{"formula": "CaCu5-type LaCo5", "xc": "GGA-PBEsol", "density of states within about 0.2 eV of the Fermi energy [states/eV per atom]": 1.588, "spin polarization around the Fermi energy [%]": -79.89, "maximum spin magnetic moment on a single atom [Bohr magnetons]": 1.449, "lab value": "ordered moment = 1.6 μB (for Co, 293 K, time-of-flight neutron powder diffraction)"}
{"formula": "TiRuAgAl", "sg": "No. 216", "xc": "GGA-PBE", "density of states within about 0.2 eV of the Fermi energy [states/eV per atom]": 0.751, "average vF [10⁵ m/s]": 3.645}
{"formula": "TaVW2", "sg": "No. 47", "xc": "SCAN", "density of states within about 0.2 eV of the Fermi energy [states/eV per atom]": 0.864, "average vF [10⁵ m/s]": 5.167}
{"formula": "SrHfP2", "sg": "No. 166", "case": "pressure: 1 GPa", "xc": "DFT-LDA", "density of states within about 0.2 eV of the Fermi energy [states/eV per atom]": 0.160, "average vF [10⁵ m/s]": 6.243}
{"formula": "Fe2CoMn", "sg": "No. 160", "case": "at the lattice parameters of Fe2CoPt", "xc": "GGA-PBE", "density of states within about 0.2 eV of the Fermi energy [states/eV per atom]": 1.143, "average vF [10⁵ m/s]": 2.549, "spin polarization around the Fermi energy [%]": -30.87, "maximum spin magnetic moment on a single atom [Bohr magnetons]": 2.899}
{"formula": "Pd3Bi2S2", "sg": "No. 166", "case": "[0001], [1-100] shear strain component = +3.6%", "xc": "GGA-PBE", "density of states within about 0.2 eV of the Fermi energy [states/eV per atom]": 0.446}
{"formula": "Mo2Co2NiSi4", "sg": "P3m1", "case": "-3% biaxial strain in the (0001) plane", "xc": "GGA-PBE", "density of states within about 0.2 eV of the Fermi energy [states/eV per atom]": 0.390}
{"formula": "TiNiSi4", "sg": "No. 38", "case": "pressure: 4 GPa", "xc": "MS2", "density of states within about 0.2 eV of the Fermi energy [states/eV per atom]": 0.524}